Computed values

GGA-PBEsol predicts that HfZr2SiO8 (C222, #21) has a V/N of 13 Å3/atom. GGA-PBE gives Pb3Hf2O7 (I4/mmm, #139) a V/N of 15 Å3/atom. PBE+D3 predicts that Cu2O (red copper oxide) (R-3m, #166) has a V/N of 20 Å3/atom. When Cu2O (Pn-3m) is measured, the volume is 12.96 Å³/atom (diffraction). GGA-PBEsol predicts that NaLaAg10 (P6/mmm, #191) has a V/N of 20 Å3/atom. GGA-PBEsol gives SrInTiO4 (I4mm, #107) (at 5 GPa) a V/N of 13 Å3/atom. GFN1-xTB (tight binding) gives Ga3AlN4 (R-3m) (+1.5% biaxial strain in the (0001) plane) a V/N of 11 Å3/atom. PBE+D3(BJ) predicts that hexagonal La2O3 (P-3m1) (-2.4% biaxial strain in the (0001) plane) has a V/N of 16 Å3/atom. In experiments on unstrained La2O3 (Ia-3), the volume is 18.62 Å³/atom (diffraction). GGA-PBEsol gives Sc4Mn7Al (P-3m1) (-2% uniaxial strain along [11-20]) a V/N of 14 Å3/atom. r²SCAN gives AuAg2Bi2 (Cmce, #64) (-2.4% biaxial strain in the (100) plane) a V/N of 23 Å3/atom. PET-OMAD-S+D3(BJ) (machine-learned potential) gives In4Ga2As3Sb3 (C2) (-1.2% uniaxial strain along [001]) a V/N of 28 Å3/atom. GGA-PBE predicts that TiNbCN (R3m) has a V/N of 10 Å3/atom. PET-OMAD-S (machine-learned potential) predicts that YInAlN3 (I4mm) (at 5 GPa) has a V/N of 12 Å3/atom. GGA-PBEsol predicts that Sr2WReO6 (Fm-3m, #225) has a V/N of 12 Å3/atom. SevenNet-0 (machine-learned potential) predicts that CaV2As2 (P-3m1, #164) has a V/N of 19 Å3/atom. LDA predicts that PbSiPAs (R3m, #160) has a V/N of 22 Å3/atom. GGA-PBEsol predicts that wurtzite CdTe (P63mc) (-0.5% uniaxial strain along [1-100]) has a V/N of 34 Å3/atom. As measured, unstrained CdTe (F-43m) has a volume of 34.01 Å³/atom (diffraction). GGA-PBEsol predicts that Mo2CuCo (P3m1, #156) has a V/N of 13 Å3/atom. r²SCAN gives YScGa2O6 (P-3m1, #164) (+1.5% biaxial strain in the (10-10) plane) a V/N of 12 Å3/atom. r2SCAN+D3(BJ) gives WMoP2I2 (Pmc2_1, #26) (at 4 GPa) a V/N of 21 Å3/atom. PET-OMat-S (machine-learned potential) gives WMoIr2Co4 (Amm2, #38) a V/N of 13 Å3/atom. PET-OMAD-S (machine-learned potential) gives CdS (cadmium monosulfide) (P6_3/mmc, #194) a V/N of 20 Å3/atom. Experimentally, CdS (F-43m) has a volume of 24.81 Å³/atom (diffraction). GGA-PBEsol gives Nb4CN3 (Imm2, #44) a V/N of 11 Å3/atom. GGA-PBEsol predicts that bcc indium metal has a V/N of 26 Å3/atom. As measured, In (I4/mmm) has a volume of 26.14 Å³/atom (diffraction). GGA-PBEsol gives theta-aluminum(III) oxide (at 10 GPa) a V/N of 9 Å3/atom. Measurements on Al2O3 (C2/m) at ambient pressure find a volume of 9.37 Å³/atom (diffraction).